{"formula": "rh-In2O3", "xc": "revPBE", "calculated band-gap energy [eV]": 1.30, "observed": "optical gap = 3.08 eV (rhombohedral (corundum-type), from the matched diffraction card and hexagonal indexing, powder, UV-visible absorption)"}
{"formula": "Bi2S3", "case": "two-dimensional crystal, keeping the Bi2Se3 lattice", "xc": "DFT-HSE06", "calculated band-gap energy [eV]": 1.44}
{"formula": "Al2AsPO8", "sg": "#16", "case": "-0.8% (100) biaxial strain", "xc": "PBE0@PBE", "calculated band-gap energy [eV]": 6.19}
{"formula": "cubic K3Sb", "sg": "#225", "case": "at 1.5 GPa", "xc": "GW (G0W0 from PBE)", "remark": "doubtful: the step to a band edge, which was taken from another method's bands, may not hold here", "calculated band-gap energy [eV]": 2.08, "observed": "K3Sb (cubic, Fm-3m): band gap = 1.4 eV (p-type photocathode)"}
{"formula": "CuAu-ordered Ga0.5Al0.5N", "xc": "DFT-HSE06", "remark": "doubtful: the result may owe much to the strain of another method's geometry", "calculated band-gap energy [eV]": 4.43}
{"formula": "ordered Hf0.25Zr0.75O2", "sg": "#25", "case": "ε_biax = +3% in the (010) plane, all other strains zero", "xc": "optB88-vdW", "calculated band-gap energy [eV]": 4.08}
{"formula": "Au3Ag2Cu2Al2", "sg": "P3m1", "case": "on the lattice of Au3Ag2Cu2In2", "xc": "DFT-PBE", "calculated band-gap energy [eV]": 0.00}
{"formula": "Ba2Mn3As2O2", "sg": "I-4m2", "case": "-3% uniaxial strain along [110]", "xc": "DFT-HSE06", "calculated band-gap energy [eV]": 0.00}
{"formula": "rocksalt KI", "xc": "GW (G0W0 from LDA)", "calculated band-gap energy [eV]": 6.05, "observed": "band gap = 6.3 eV"}
{"formula": "CdI2-type SnSe2", "xc": "GW (G0W0 from PBE)", "calculated band-gap energy [eV]": 0.90, "observed": "band gap = 1.0 eV"}
{"formula": "ordered Si0.5Ge0.5", "sg": "#156", "xc": "HSE06@PBE", "calculated band-gap energy [eV]": 0.98, "observed": "Si0.5Ge0.5 (alloy, amorphous): optical gap = 1.43 eV (film, hydrogenated a-Si,Ge:H, about 50 at.% Ge, magnetron sputtered, Tauc plot)"}
{"formula": "ordered Al0.6In0.4N", "sg": "#166", "xc": "HSEsol", "calculated band-gap energy [eV]": 3.27}
{"formula": "Nb2CN", "sg": "#12", "xc": "PW91", "calculated band-gap energy [eV]": 0.00}
{"formula": "TiIrCo2Si4", "sg": "#6", "case": "at 4 GPa", "xc": "DFT-PBEsol", "calculated band-gap energy [eV]": 0.00}
{"formula": "Nb3AlC2", "sg": "P63/mmc", "case": "+2% biaxial strain in the (0001) plane, other dimensions held", "xc": "r2SCAN+D3(BJ)", "calculated band-gap energy [eV]": 0.00}
{"formula": "Ge2SiN4", "sg": "#160", "case": "ε_biax = +1.5% in the (0001) plane, all other strains zero", "xc": "PBE0@PBE", "calculated band-gap energy [eV]": 3.68}
{"formula": "BiSbSe3", "sg": "#62", "case": "ε = -3% along [010], all other strain components zero", "xc": "HSE06@PBE", "calculated band-gap energy [eV]": 1.07}
{"formula": "AlB3N4", "sg": "Pmm2", "case": "at 6 GPa", "xc": "vdW-DF2", "calculated band-gap energy [eV]": 2.76}
{"formula": "SnPbSeTe", "sg": "#31", "xc": "TASK", "remark": "doubtful: the k-points may have missed a band edge, or a crossing of bands", "calculated band-gap energy [eV]": 1.19}
{"formula": "Ni5Pd3", "sg": "#139", "case": "+1% (001) biaxial strain", "xc": "DFT-PBEsol", "calculated band-gap energy [eV]": 0.00}
{"formula": "ordered Ge0.5Si0.5P", "sg": "#156", "xc": "DFT (LDA)", "calculated band-gap energy [eV]": 0.95}
{"formula": "Os", "sg": "#194", "xc": "PBE+rVV10L", "calculated band-gap energy [eV]": 0.00, "observed": "band gap = 0 eV (a metal, no gap)"}
{"formula": "La3LuO6", "sg": "#8", "xc": "HSE06@PBE", "calculated band-gap energy [eV]": 5.79}
{"formula": "TiSnN2", "sg": "#166", "case": "at 7.5 GPa", "xc": "DFT-HSE06", "calculated band-gap energy [eV]": 0.00}
{"formula": "CSi3", "sg": "#115", "case": "shear strain of +6.75% between the [100] and [001] directions", "xc": "DFT-r2SCAN", "calculated band-gap energy [eV]": 0.00}
{"formula": "trigonal Se", "sg": "P3121", "xc": "DFT-PBE", "calculated band-gap energy [eV]": 1.03, "observed": "band gap = 1.8 eV (grey (trigonal))"}
{"formula": "ordered Sn0.5Si0.25Ge0.25O2", "sg": "#47", "case": "+1% [100] uniaxial strain", "xc": "HSE06@PBE", "calculated band-gap energy [eV]": 2.91}
{"formula": "PbGe2SnTe5", "sg": "#156", "case": "+2% (0001) biaxial strain", "xc": "SCAN", "calculated band-gap energy [eV]": 0.00}
{"formula": "TiBi2S6", "sg": "#43", "case": "-0.75% (001) biaxial strain", "xc": "DFT (LDA)", "calculated band-gap energy [eV]": 0.61}
{"formula": "BiSbSeTe2", "sg": "#160", "case": "at 3 GPa", "xc": "HSE06@PBE", "remark": "doubtful: the gap is so narrow that the bands may be crossed or inverted", "calculated band-gap energy [eV]": 0.03}
{"formula": "perovskite KZnF3", "sg": "Pm-3m", "case": "+2% uniaxial strain along [001]", "xc": "GW (G0W0 from PBE)", "calculated band-gap energy [eV]": 7.16}
{"formula": "VS2", "case": "two-dimensional crystal, ε_biax = -1.2% in plane", "xc": "DFT-HSE06", "calculated band-gap energy [eV]": 0.00}